Computed values

At the r2SCAN level, hexagonal antiperovskite Ba3BiN shows a volume of 34.4 Å³ per atom. At the r2SCAN+rVV10 level, N4 Pr3 U1 (P2/c) shows a volume of 16.5 Å³ per atom. At the r2SCAN+D4 level, Ge5As2Te8 (P-3m1) shows a volume of 26.9 Å³ per atom. According to r2SCAN, SrMgF4 (Cmc21) has a volume of 13.2 Å³ per atom. Measurements on SrMgF4 (P21) find a volume of 13.31 Å³/atom (298 K, diffraction).